PBE+D3(BJ) predicts that a sheet of C (remark: without LO-TO splitting) has an ω_max(Γ) of 1578 cm-1.

GGA-PBE gives CaF2-type PtAl2 (-2% biaxial strain in the (001) plane) (remark: without LO-TO splitting) an ω_max(Γ) of 306 cm-1.

GGA-PBE gives HfPbO4 (space group #65) (remark: without LO-TO splitting) an ω_max(Γ) of 680 cm-1.

MACE-MPA-0 (machine-learned potential) gives CsAuSe (space group #63) (+2.25% biaxial strain in the (001) plane, other dimensions held) (remark: without LO-TO splitting) an ω_max(Γ) of 223 cm-1.

GGA-PBE predicts that SiGe (space group R-3m) (+3% biaxial strain in the (10-10) plane, other dimensions held) (remark: without LO-TO splitting) has an ω_max(Γ) of 446 cm-1. As measured, Si0.5Ge0.5 (diamond-type random alloy, Fd-3m) has a highest zone-centre phonon of 490 cm⁻¹ (film, 300 K, Raman scattering).

GGA-PBEsol gives thortveitite-type In2Ge2O7 (+1% uniaxial strain along [001]) (remark: without LO-TO splitting) an ω_max(Γ) of 975 cm-1.

PET-OMAD-S+D3(BJ) (machine-learned potential) predicts that Ga2AlAs3 (space group P3m1) (+2.4% biaxial strain in the (0001) plane, other dimensions held) (remark: without LO-TO splitting) has an ω_max(Γ) of 355 cm-1.

GGA-PBE gives HgIn2Se4 (space group I-4) (-0.75% biaxial strain in the (001) plane) (remark: without LO-TO splitting) an ω_max(Γ) of 203 cm-1.